Mg3CdF8 [P2/m] by DFT-PBE -> calculated band gap 4.7 eV
SbGa2As3 [P3m1] by DFT (LDA) -> DOS within ~0.2 eV of EF 0.340 states/eV per atom
CoAg2 [P-3m1] by DFT-PBE (remark: not the ground state) -> DOS within ~0.2 eV of EF 0.821 states/eV per atom, average Fermi velocity 4.015 10⁵ m/s, spin polarization near the Fermi level -65.25 %, highest spin magnetic moment among all atomic sites 1.774 μ_B
ZrAs2 [Pnma], +1.5% (100) biaxial strain by DFT-PBE -> V/N 20 Å³/atom; vs experiment: unstrained ZrAs2 (Pnma): volume 18.87 Å³/atom (diffraction)
Sr2MnAlO6 [P4/mmm] by DFT-PBEsol -> crystal density 5.439 g/cm^3, mean nearest-neighbor separation 2.025 Å, cell parameter a 3.772 Å, c lattice constant 7.578 Å, mean distance between the aluminum site and the 6 closest atoms 1.909 Å
Ti2NbN3 [Immm], +2% (100) biaxial strain by PW91 -> DOS within ~0.2 eV of EF 0.454 states/eV per atom, E_strain 14.10 meV atom⁻¹, average in-plane normal stress (+ tensile, − compressive) 10.61 GPa
KInHf2O6 [P4/mmm], at 5 GPa by PET-MAD-S 1.6 (machine-learned potential) -> V/N 13 Å³/atom
CdZnSe2 [P3m1], -1% uniaxial deformation along [1-100] by PET-OMat-S (machine-learned potential) -> V/N 27 Å³/atom
wurtzite ZnO [P6_3mc], +2% uniaxial deformation along [0001] by Tersoff (force field) -> V/N 12 Å³/atom; vs experiment: unstrained ZnO (P63mc): volume 11.90 Å³/atom (298 K, diffraction)
TaWS4, freestanding sheet, biaxial strain ε∥ = +4.5% by PET-MAD-S 1.6 (machine-learned potential) -> minimum optical phonon frequency ω_min at the Γ point (imaginary modes negative) 107.7 cm^-1
rock-salt AlAs [Fm-3m] by RPBE -> bulk modulus 78 GPa; vs experiment: AlAs (zincblende, F-43m): bulk modulus 77 GPa
Mg2CoAg [P4/mmm] by DFT-PBEsol -> calculated band gap 0.0 eV
BaSrTiSnO6 [I-4] by DFT-PBE -> V/N 13 Å³/atom
Ga3AlO6 [R32], R32 atomic arrangement with 50% mixed pairs by GFN1-xTB (tight binding) -> V/N 10 Å³/atom
CdBr2, freestanding sheet, in the unit cell of HgBr2 by PBE+D3(BJ) -> IP 7.0 eV
InGaAl4N6 [P3m1], +2.4% biaxial strain in the (11-20) plane, other dimensions held by MACE-MPA-0+D3(BJ) (machine-learned potential) -> E_strain 16.19 meV atom⁻¹, average in-plane normal stress (+ tensile, − compressive) 9.247 GPa
α′-CoFe, -1% (001) biaxial strain by DFT-PBEsol -> crystal density 8.764 g/cm^3, mean nearest-neighbor separation 2.418 Å, shortest bond length from Fe to its first coordination sphere 2.418 Å, d_max from Fe to its first coordination shell 2.418 Å, lattice strain perpendicular to the (001) planes 1.191 %; vs experiment: unstrained CoFe (wairauite, Pm-3m): density 8.23 g/cm³ (calculated from X-ray cell)
Janus SnSSe [P3m1] by GW (G0W0 from LDA) -> calculated band gap 1.1 eV; vs experiment: SnSSe (alloy, P-3m1): band gap 1.59 eV (nanostructure, diffuse reflectance)
Sn3Ge2SiN8 [Pm], +1.5% [100] uniaxial strain, lateral dimensions fixed by DFT-PBE -> calculated direct gap Eg,dir 0.761 eV
Mn2STe [Pm] by r²SCAN+rVV10 -> directionally averaged hole effective mass (harmonic mean) 0.892 m₀, highest spin magnetic moment among all atomic sites 4.081 μ_B
WMo3SSe7, freestanding sheet, biaxial strain ε∥ = -1% by LAK -> electron effective mass m* 0.51 m₀
cubic WO3 by DFT-PBE (remark: without LO-TO splitting) -> highest Γ-point phonon frequency 553 cm^-1
HfZrN2 [P-6m2] by DFT-PBEsol -> heat of formation -2.1 eV atom⁻¹
Cd2SeTe [Cm], +2% (001) biaxial strain by bond-order (force field) -> V/N 31 Å³/atom